crystal	space group	theory	volume [Å³ per atom]	observed
Ca2Cu2Ga	Immm	DFT (r2SCAN)	20	-
hexagonal ScHfFe3Ir	P63mc	DFT-PBE	15	-
tetragonal ScFe2Ir5	I4/mmm	DFT-PBE	14	-
K2NiF4-type Cs2CdCl4	I4/mmm	HSEsol	33	volume 33.36 Å³/atom (diffraction)
Ti3Co5Al3	P3m1	DFT-PBE	13	-
monoclinic NbClF3	C2/m	r2SCAN+rVV10	17	-
monoclinic HfMo4Si3	C2/m	DFT-PBE	15	-
TlAl2TeBr5	P-1	HSEsol	36	-
tetragonal BaNiCuP2	I-4m2	DFT (r2SCAN)	19	-
tetragonal LuCuAs2	P4/nmm	DFT (r2SCAN)	18	-
rhombohedral PdAu2Bi3	R-3m	DFT (r2SCAN)	25	-
hexagonal YAuSi	P63mc	DFT-PBE	21	volume 20.03 Å³/atom (diffraction)